Calculated properties

formula, symmetry, case, theory, result, measured
tetragonal ordered PbSe0.5S0.5, "P4/mmm, No. 123", +1.5% shear strain between [001] and [110], CAM-B3LYP, calculated direct band gap 3.127 eV; energy relative to the unstrained structure 0.448 meV atom⁻¹; shearing stress (τ) 0.334 GPa, "unstrained PbSe0.5S0.5 (alloy, Fm-3m): band gap 0.33 eV (300 K)"
rhombohedral ordered Mg0.8Zn0.2S, "R3m, No. 160", -, mTASK, calculated direct band gap 4.739 eV, -
rhombohedral GaZnAsS, "R3m, No. 160", "+1.6% biaxial strain in the (0001) plane, other dimensions held", HSE06, calculated direct band gap 1.706 eV; energy relative to the unstrained structure 5.960 meV atom⁻¹; average in-plane stress (tensile positive) 2.664 GPa, -
orthorhombic Ga2GeO5, "Cmcm, No. 63", -, r2SCAN, calculated direct band gap 3.544 eV, -
lonsdaleite Si, -, +2.25% shear strain between [0001] and [1-100], HISS, calculated direct band gap 2.038 eV; directional harmonic mean hole mass ⟨1/mh*⟩⁻¹ 0.262 m0, "unstrained Si (Fd-3m): smallest direct gap 3.5 eV (298 K, at zone centre); unstrained Si (phase not stated): hole mass 0.16 m_e (smallest effective mass)"
orthorhombic In2MgGeN4, "Pmm2, No. 25", -, HSE06, calculated direct band gap 1.124 eV, -
C14H18Ag2Cl4N2, C2/m, +3% biaxial strain in the (001) plane, HISS, calculated direct band gap 1.980 eV; directional harmonic mean hole mass ⟨1/mh*⟩⁻¹ 3.640 m0, -
CdZn3S2Te2, R3m, -, HSE06, calculated direct band gap 0.721 eV, -